Q: What does r2SCAN give for In4GaN5 (Immm, no. 71)?
A: The calculated band gap is 0.47 eV.
In experiments on Ga0.2In0.8N (alloy, P63mc), the band gap is 0.98 eV (film, 10 K, photoluminescence).

Task: estimate the SevenNet-0 (machine-learned potential) result for Mg2Pt3As (R-3m, no. 166).
Answer: V/N 17.5 Å³/atom

Task: estimate the HSE06 result for CaLaCu2As2 (P-3m1, no. 164).
Answer: formation energy from the elements -1.02 eV atom⁻¹

Q: What does r2SCAN give for BaSr2Al2MoO9 (P-3m1, no. 164)?
A: The theoretical density is 5.757 g cm⁻³, the mean NN distance is 2.058 Å, the cell length a is 5.472 Å, the lattice parameter c is 6.744 Å, the average bond length from Sr to its 12 closest atoms is 2.735 Å and the average bond length from Ba to its 12 closest atoms is 2.759 Å.

Q: What does MS-PBEl give for MgLa2VO6 (R-3, no. 148)?
A: The calculated band gap is 0.79 eV.

Task: estimate the r2SCAN result for Hf2GeN4 (I-42d, no. 122) (+1.2% [001] uniaxial strain).
Answer: εs 27.2

Task: estimate the HSE06 result for TiBiS2 (P-6m2) (+1.8% shear strain between [11-20] and [0001]).
Answer: calculated band gap 0.00 eV

Q: What does optB88-vdW give for galena (lead monosulfide) (remark: without LO-TO splitting)?
A: The highest phonon wavenumber at q = 0 (without LO–TO splitting) is 41 cm⁻¹.
Experimentally, it has a highest zone-centre phonon of 65.04 cm⁻¹ (300 K, zone-centre TO phonon).